wurtzite ZnSe, +0.75% biaxial strain in the (0001) plane by PBEsol → volume 23 Å³ per atom; vs experiment: unstrained ZnSe (P63mc): volume 22.39 Å³/atom (diffraction)